BLYP run on monoclinic ZrAg₂Sr₂Se₄S [#8] (remark: doubtful: it includes the strain energy of another functional's geometry) finished: energy relative to the composition-weighted average of Sr₂Ag₂ZrS₅ and Sr₂Ag₂ZrSe₅ in their C2/m forms = 4.555 meV atom⁻¹
HSE06 run on rhombohedral AuK₅P₂ [#166], (11-20) facet, 8.3 Å thin film finished: conduction band minimum below the vacuum level = 2.31 eV
r2SCAN run on monoclinic ordered Ba₀.₅Sr₂.₅Pd₂Cd₂ [#5] finished: mean Ba–neighbor distance (7 nearest neighbors) = 3.356 Å, mean Sr–neighbor distance (7 nearest neighbors) = 3.374 Å
r2SCAN+D3(BJ)-ATM run on trigonal ordered In₀.₅Al₀.₅P₀.₇₅As₀.₂₅ [#156] finished: calculated E_g (direct) = 1.859 eV
r2SCAN run on orthorhombic ordered Cs₁.₅Rb₀.₅TlCl₅ [#25] (remark: doubtful: the cell and its end members may not have kept one structure) finished: energy relative to the composition-weighted average of Cs₂TlCl₅ and Rb₂TlCl₅ in their I4mm forms = 0.798 meV atom⁻¹
r2SCAN run on tetragonal ordered Zr₀.₅Ti₁.₅Ge [#107], (100) facet, 7.4 Å thin film finished: DOS near E_F (about ±0.2 eV) = 1.322 states/eV per atom
PBEsol run on orthorhombic Cu₅PtCo₂ [#65], Zn_Co defect (next to 2 Co and 10 Cu), substitution level 1/8 (remark: doubtful) finished: substitutional energy = -1.03 eV
r2SCAN run on tetragonal ordered Mg₀.₂Cd₀.₈O [#82], (100) facet, 7.8 Å thin film finished: E_vac − E_VBM = 5.67 eV
PET-OMat-S (machine-learned potential) run on hexagonal GaPdLa [#187], V_La⁰ defect, pure-element reservoirs, 36-atom supercell finished: defect formation energy = 3.32 eV
r2SCAN+D3(BJ) run on tetragonal CuPd₆Nb [#123], Cu_Nb⁰ defect, pure-element reservoirs, 32-atom supercell finished: defect formation energy = 2.11 eV
PBEsol run on UAgCu4 [F-43m] (remark: not the ground state) finished: a = 7.034 Å [experiment: a = 7.115 Å (AuBe5 type)]
r2SCAN run on cubic ReCoBa₂O₆ [#225], Tc_Re defect, substitution level 1/4 (remark: not the ground state) finished: a = 8.066 Å, average distance from the impurity site to the 6 nearest atoms = 2.043 Å, change in cell volume per atom = -0.240 %
r2SCAN run on GeSi8C [R3m], (11-20) surface, 5.6 Å film finished: DOS near E_F (about ±0.2 eV) = 0.239 states/eV per atom
r2SCAN run on orthorhombic CoAuK₂O₄ [#38], (010) facet, 4.4 Å thin film finished: maximum local spin moment = 1.619 Bohr magnetons
PBEsol run on triclinic Bi₅Sn₂Sr₄ [#2], V_Sn⁰ defect, supercell of 33 atoms finished: DOS near E_F (about ±0.4 eV) = 0.471 states/eV per atom
r2SCAN run on ZrMgSb, (100)-oriented slab, ~11 Å thick, indexed on the ordered crystal's axes finished: DOS near E_F (about ±0.2 eV) = 0.420 states/eV per atom
HSE06 run on rock-salt ScN [Fm-3m], Y substituting for Sc, 1 in 27 finished: substitutional energy = 1.10 eV
HSE06 run on monoclinic Al₃Ni₃PtCo [#6], V_Al⁰ defect (site 2 of 3), pure-element reservoirs, 24-atom supercell (remark: doubtful: it includes the strain energy of another functional's geometry) finished: defect formation energy = 3.48 eV
r2SCAN run on tetragonal InPd₂BaGe [#129], (100) facet, 6.7 Å thin film finished: E_surf = 0.75 J m⁻²
HSE06 run on tetragonal Co₂MnGe [#139] finished: DOS near E_F (about ±0.4 eV) = 0.474 states/eV per atom, spin polarization around the Fermi energy = -30.57 %, maximum local spin moment = 3.653 Bohr magnetons [experiment: Co2MnGe (Fm-3m): ordered moment 3.25 μB (for Mn, XMCD)]
r2SCAN run on orthorhombic In₃ZrHf₂ [#65] finished: average volume per atom = 21.5 Å3/atom
r2SCAN+SOC run on monoclinic Lu₃YSi₄ [#8] finished: average volume per atom = 20.3 Å3/atom
PET-OMat-S (machine-learned potential) run on CoNiAl3 [P3m1] finished: energy relative to the composition-weighted average of Co₂Al₃ and Ni₂Al₃ in their P-3m1 forms = -5.212 meV atom⁻¹
r2SCAN run on Ga2Si2O7 [P21/c], (010) surface, 4.7 Å film finished: E_vac − E_VBM = 7.77 eV
HSEsol run on tetragonal MgCaP [#139] finished: calculated E_LUMO − E_HOMO = 0.091 eV
N12 run on monoclinic NiVGe [#11], (100) facet, 10.9 Å thin film (remark: doubtful: it includes the strain energy of another functional's geometry) finished: E_surf = 2.00 J m⁻²
PET-OMat-S (machine-learned potential) run on tetragonal In₃Zn₂ [#127] finished: average volume per atom = 23.0 Å3/atom
r2SCAN run on monoclinic Al₃LaO₆ [#15], (001) facet, 10.9 Å thin film finished: calculated E_g (direct) = 4.242 eV
PBEsol run on Ta5Rh [P4/mmm], (110) surface, 9.2 Å film finished: work function Φ = 4.68 eV
r2SCAN run on rhombohedral lutetium(III) telluride [#148], Cuᵢ⁰ defect, 30-atom supercell, Te-rich conditions finished: defect formation energy = 1.32 eV
LDA run on trigonal Au₇PdCu [#149] finished: DOS near E_F (about ±0.4 eV) = 0.326 states/eV per atom
r2SCAN run on Fe2Si [P-62m], (10-10) surface, 5.6 Å film finished: net magnetic moment μ = 1.57 Bohr magnetons per atom